Simulation summary

HSE06 predicts that Ag₂HgSnS₂Se₂ in C2 has a theoretical width of the largest electronic gap close to E_F of 0.702 eV and a theoretical ε(lowest unoccupied) − ε(highest occupied) of 0.702 eV.
r2SCAN predicts that neutral V_Hf in ordered Hf₀.₅Ti₀.₅MoN in Pm (24-atom cell, from the pure elements) has an E_form of 2.47 eV.
HSE06 predicts that Sn substituting for Ge (4-fold site) in La2AgZn4Ge3 in C222 (1 in 9) has a mean density of states in a window of roughly ±0.4 eV centred on E_F of 0.209 states/eV per atom.
Measurements on Cr (Im-3m) find a work function of 4.5 eV (in vacuum). HSE06 predicts that α-Cr(311) (6.4 Å film) has an E_vac − E_F of 4.21 eV.
PBEsol+SOC gives the (110) surface of WCrFeAl in F-43m (4.1 Å film) a mean density of states in a window of roughly ±0.2 eV centred on E_F of 0.834 states/eV per atom, a maximum site-projected spin moment of 2.257 Bohr magnetons and a max. abs. orbital moment on a single atom of 0.040 Bohr magnetons.
HSE06 gives BaBePH(112̄0) in P3m1 (9.9 Å film) a theoretical band-gap energy of 2.05 eV.
Experimentally, InSb (sphalerite, F-43m) has a band gap of 0.18 eV (at Γ). HSE06 gives wurtzite InSb a theoretical width of the largest electronic gap close to E_F of 0.394 eV and a theoretical ε(lowest unoccupied) − ε(highest occupied) of 0.394 eV.
r²SCAN+D3(BJ)-ATM gives ZrV₁₅C₈S₈ in P3m1 a mean density of states in a window of roughly ±0.4 eV centred on E_F of 0.663 states/eV per atom.
As measured, undoped Mg2PN3 (Cmc21) has a band gap of 5.3 eV (powder, N K-edge X-ray emission and absorption spectroscopy). HSE06 predicts that Pd_Mg in wurtzite-derived Mg₂PN₃ (1 in 12) has a theoretical width of the largest electronic gap close to E_F of 2.596 eV and a theoretical ε(lowest unoccupied) − ε(highest occupied) of 2.596 eV.
LDA gives a neutral Cu vacancy (4-fold site) in La2Cu3Ga4Ge in P-4m2 (40-atom cell, from the pure elements) (remark: doubtful: it includes the strain energy of another functional's geometry) an E_form of 0.73 eV.
PBEsol predicts that Sc₆GeS₅ in C2/m has a ΔE_f of -1.85 eV atom⁻¹.
LDA gives As_Se (site 1 of 4) in ordered Hg₀.₂Zn₀.₈S₀.₂Se₀.₈ in R3m (1 in 12) (remark: doubtful: it includes the strain energy of another functional's geometry) an energy of substitution of 1.79 eV.